Computed values

compound; space group; case; measured; functional; result
caustic soda; Pnma; -; NaOH (P21/m): volume 10.98 Å³/atom (diffraction); r²SCAN; atomic volume 10 Å³ per atom
Mg3CoNi2; Fd-3m; -; -; r²SCAN; ΔHf -0.1 eV per atom
Y2O2(TeO3); P-1; -; -; GGA-PBE; calculated VBM–CBM gap 3.2 eV
GdMgIn; P63/mmc; -; -; r²SCAN; ΔHf -0.5 eV per atom
MnTcBr2Cl4; C2; -; -; r2SCAN+U; ρ 3.46 g/cc
LiYbBi; P63mc; -; -; r2SCAN+rVV10; net spin moment 0.0 μB per atom
Li2TiCl4; Imma; -; -; r2SCAN+U+rVV10; net spin moment 0.0 μB per atom
AgCuSiS3; Cc; -; -; r2SCANh; calculated VBM–CBM gap 2.2 eV
Ir2MoO6; P312; -; -; r²SCAN; "calculated band gap volume deformation potential 0.70 eV; dE_g/dP -2.6 meV per GPa; calculated dE_g^dir/d ln V 0.70 eV"
NaMoO2; R-3m; element: Mo; -; PBEsol+U+V (U and V by linear response); largest atomic magnetic moment from PBEsol+U+V 1.73 Bohr magnetons
Cs2ThI6; Fm-3m; -; -; r2SCAN+rVV10; atomic volume 47 Å³ per atom
Li2CuP; P63/mmc; -; -; GGA-PBE; compression modulus 61 GPa